{"compound": "AlSiCN", "space_group": "P3m1, #156", "system": "at 2 GPa", "method": "DFT-r2SCAN", "remark": "without LO-TO splitting", "highest zone-center phonon [cm⁻¹]": 811}
{"compound": "Li2SnBr6", "space_group": "R-3", "system": "at 4 GPa", "method": "rVV10", "volume [Å³ per atom]": 23.4}
{"compound": "NaLiSe", "space_group": "F-43m, #216", "method": "DFT-r2SCAN", "formation energy [eV per atom]": -1.31}
{"compound": "Ru2Ni", "space_group": "P-62m, #189", "method": "MACE-MPA-0 (machine-learned potential)", "formation energy [eV per atom]": 0.11}
{"compound": "wurtzite MgSe", "system": "+1.5% uniaxial strain along [11-20], other dimensions held", "method": "DFT-PBEsol", "energy relative to the unstrained cell [meV/atom]": 1.199, "uniaxial stress, positive in tension [GPa]": 1.010}
{"compound": "CaRu2GeAs", "space_group": "I4mm", "system": "+1% biaxial strain in the (100) plane", "method": "DFT-PBEsol", "density of states within about 0.2 eV of the Fermi level [states/eV per atom]": 0.556, "energy relative to the unstrained cell [meV/atom]": 2.185, "mean in-plane stress, positive in tension [GPa]": 1.942}
{"compound": "stannite Cu2MnSnS4", "system": "+1.5% biaxial strain in the (110) plane", "method": "AM05", "density of states within about 0.2 eV of the Fermi level [states/eV per atom]": 0.081, "spin polarisation near the Fermi level [%]": 33.00, "largest spin moment on one atom [μB]": 4.157, "energy relative to the unstrained cell [meV/atom]": 3.282, "mean in-plane stress, positive in tension [GPa]": 1.748, "experimental value": "unstrained Cu2MnSnS4 (I-42m): ordered moment 4.28 μB (single crystal, for Mn, 2 K, single-crystal neutron diffraction)"}
{"compound": "Li2H6PtO6", "space_group": "P-3, #147", "method": "r²SCAN+D3(BJ)", "remark": "without LO-TO splitting", "highest zone-center phonon [cm⁻¹]": 3566}